Computed values

At the HSE06 hybrid DFT level, CaMnAs [P4/nmm] (at 4.5 GPa) shows a calculated VBM–CBM gap of 0.00 eV.

According to PBE0, Pd₂TeSeO₆ [Cm, No. 8] (+2% uniaxial strain along [010]) has a calculated VBM–CBM gap of 3.41 eV.

At the DFT (PBEsol) level, Mg₂PbCl₆ [P3̄1m, No. 162] (+1.5% biaxial strain in the (0001) plane) shows a calculated VBM–CBM gap of 4.11 eV.

At the HSE06 hybrid DFT level, rhombohedral aluminium carbide [R3̄m, No. 166] (+1.2% shear strain between [1-100] and [11-20]) shows a calculated VBM–CBM gap of 2.08 eV. Experiment gives unstrained Al4C3 (R-3m) a band gap of 2.3 eV (single crystal, optical absorption).

According to HSE06 hybrid DFT, Sn₂ZrPbO₆ [P4mm, No. 99] (at 5 GPa) has a calculated VBM–CBM gap of 2.74 eV.

According to r2SCAN+D3(BJ), Sn₃SiS₄Se₄ [P2/m, No. 10] has a calculated VBM–CBM gap of 0.97 eV.

According to BLYP, W2Ti [Cmcm] has a calculated VBM–CBM gap of 0.00 eV.

According to r2SCAN+rVV10, CaSnTi₂O₆ [P4mm, No. 99] has a calculated VBM–CBM gap of 1.29 eV.

At the SCAN level, Cr4Fe2AlGa [Pmmn] (-3% biaxial strain in the (010) plane) shows a calculated VBM–CBM gap of 0.00 eV.

According to r2SCAN meta-GGA, PbTi₂SnO₆ [Fm3̄m, No. 225] has a calculated VBM–CBM gap of 1.55 eV.

At the r2SCAN meta-GGA level, Al₃GaSe₆ [Cm, No. 8] (-1.5% biaxial strain in the (001) plane) shows a calculated VBM–CBM gap of 2.26 eV.

At the HISS level, MgCdGe [F-43m] (+0.75% uniaxial strain along [111]) shows a calculated VBM–CBM gap of 0.17 eV.

At the DFT (PBEsol) level, Pb₂SnBeTe₄ [C2/m, No. 12] shows a calculated VBM–CBM gap of 0.00 eV.

According to HSE06 hybrid DFT, Au₆NiBi [P4/mmm, No. 123] (on the lattice of Pd6NiBi) has a calculated VBM–CBM gap of 0.00 eV.

According to HSE06 hybrid DFT, Cu2TiSeTe2 [Cmc21] has a calculated VBM–CBM gap of 0.33 eV.

At the HSE06 hybrid DFT level, Cs₄Pb₄I₃Cl₉ [Pm, No. 6] (+1% biaxial strain in the (100) plane) shows a calculated VBM–CBM gap of 3.46 eV.